First-principles data

[HSE06] LaTeI (Pnma): computed least direct gap = 2.75 eV
[derived from displacements and Berry phases for the dielectric response (r²SCAN)] Cr₈O₂₁ (P1, triclinic): lowest polar vibration = 325 cm⁻¹
[Boltzmann equation in the hybrid HSE06] CsAlF4 (P-62m), temperature: 300: mean lattice thermal conductivity at 300 K by the Boltzmann equation in HSE06 = 1.62 W/(m K), lattice thermal conductivity in its worst direction at 300 K by the Boltzmann equation in HSE06 = 0.47 W/(m K), ratio of the best direction's lattice thermal conductivity to the worst's at 300 K by the Boltzmann equation in HSE06 = 8.44, mean width of the phonons, as a share of their frequency, at 300 K by the Boltzmann equation in HSE06 = 5.14 %, share of the lattice thermal conductivity that is tunnelling between modes at 300 K by the Boltzmann equation in HSE06 = 15.83 %
[r2SCAN] Fe₃Ni₂ (P4/mmm, tetragonal): volume = 11 Å³/atom
[r2SCAN] NaSb (P2₁/c, monoclinic): lattice thermal conductivity along a at 300 K by the Boltzmann equation in r2SCAN = 0.55 W/(m K), lattice thermal conductivity along b at 300 K by the Boltzmann equation in r2SCAN = 1.05 W/(m K), lattice thermal conductivity along c at 300 K by the Boltzmann equation in r2SCAN = 0.54 W/(m K), free path beyond which half of the heat is carried at 300 K by the Boltzmann equation in r2SCAN = 14.9 nm, mean lattice thermal conductivity with one isotope of each element at 300 K by the Boltzmann equation in r2SCAN = 0.72 W/(m K), share of the heat-carrying phonons' scattering that is by four-phonon collisions at 300 K by the Boltzmann equation in r2SCAN = 8.6 %
[r2SCAN] Ni₁₂Pt₃Al (P4/mmm, tetragonal): magnetic moment = 0.6 μB/atom
[HSE06] BaY₂ZnO₅ (Pnma, orthorhombic): volume = 14 Å³/atom [lab value: volume = 13.81 Å³/atom (diffraction)]
[r2SCAN] TiV₂O₄ (C2/m, monoclinic): volume = 10 Å³/atom
[r2SCAN] ScTa₄C₄ (I4/m, tetragonal): volume = 13 Å³/atom
[r²SCAN+rVV10] Cu₂InAlSe₂S₂ (P1, triclinic): density = 4.84 g/cm³, energy above competing phases = 41 meV/atom, cohesive energy = 3.99 eV/atom
[strained cells' stresses (r²SCAN+rVV10)] CsSnSe₃ (P-1, triclinic): longitudinal modulus, as AMSET was given it = 28 GPa
[r2SCAN] K₃Ca₂Cl₇ (Cmc2₁, orthorhombic): bulk modulus = 23 GPa